r2SCAN+U predicts that orthorhombic calcium silver cobalt fluoride CaAgCoF6 (space group P2_12_12_1) has a magnetic moment of 0.00 μB/atom.
r²SCAN predicts that triclinic Cs4Ag2VPS8 (space group P1) has a magnetic moment of 0.00 μB/atom.
r²SCAN gives monoclinic sodium silver fluoride NaAg2F6 (space group C2/c) a magnetic moment of 0.00 μB/atom.
r²SCAN predicts that trigonal calcium zinc chloride CaZn2Cl6 (space group P-31m) has a magnetic moment of 0.00 μB/atom.
r²SCAN predicts that trigonal Fe7Pd4Ga intermetallic (space group P-3m1) has a magnetic moment of 0.00 μB/atom.
r²SCAN gives ScFe2 (space group Fd-3m) a magnetic moment of 1.11 μB/atom. In the lab, ScFe2 (P63/mmc) shows a net moment of 0.967 μB/atom (at 4.2 K, by magnetometry).
r²SCAN gives cubic titanium bismuth nitride Ti3BiN (space group Pm-3m) a magnetic moment of 0.66 μB/atom.
r²SCAN gives tetragonal RuIrSn6 intermetallic (space group P4/n) a magnetic moment of 0.00 μB/atom.
r2SCAN+U predicts that orthorhombic lanthanum titanium oxide LaTi3O6 (space group P2_12_12_1) has a magnetic moment of 0.00 μB/atom.
r2SCAN+U gives orthorhombic vanadium dioxide (space group Cmcm) a magnetic moment of 0.00 μB/atom.
r²SCAN gives hexagonal scandium zirconium nitride Sc3ZrN4 (space group P6_3/mmc) a magnetic moment of 0.00 μB/atom.
r²SCAN gives Cu3SiO3 (space group P1) a magnetic moment of 0.01 μB/atom.
r2SCAN+U gives monoclinic lithium magnesium nickel oxide LiMg2NiO4 (space group C2/m) a magnetic moment of 0.00 μB/atom.
r²SCAN predicts that orthorhombic rubidium titanium cadmium arsenide RbTiCdAs2 (space group Cmme) has a magnetic moment of 0.00 μB/atom.
r²SCAN predicts that orthorhombic scandium monoboride (space group Cmcm) (remark: the magnetic order is undecided) has a magnetic moment of 0.12 μB/atom.
r2SCAN+U predicts that monoclinic Be2V(PO4)2 (space group P2_1/c) has a magnetic moment of 0.00 μB/atom.
r²SCAN predicts that TiMo3B8 (space group P-6m2) has a magnetic moment of 0.00 μB/atom.
HSE gives NaSrSnRuO6 (space group P21) a magnetic moment of 0.00 μB/atom.
r2SCAN+rVV10 gives Cu5GaO3S (space group P21/c) a magnetic moment of 0.00 μB/atom.
r²SCAN gives rhombohedral MgZr2NbO3N3 (space group R3) a magnetic moment of 0.00 μB/atom.
r²SCAN predicts that SrNb2 (space group Pmma) (remark: the magnetic order is undecided) has a magnetic moment of 0.03 μB/atom.
r²SCAN predicts that trigonal Fe6Co2Al intermetallic (space group P-3m1) has a magnetic moment of 2.05 μB/atom.
r2SCAN+rVV10 gives triclinic LiCuZnIn2Te5 (space group P1) a magnetic moment of 0.00 μB/atom.
r²SCAN gives MgInZrN3 (space group P63mc) a magnetic moment of 0.00 μB/atom.